How well do first-principles methods describe Cs3Fe2Br9 (P63/mmc)?

Volume: calculated: r2SCAN+rVV10 32.41 Å³/atom; r2SCAN+U+rVV10 32.62 Å³/atom | expt.: 32.70 Å³/atom (299 K, diffraction)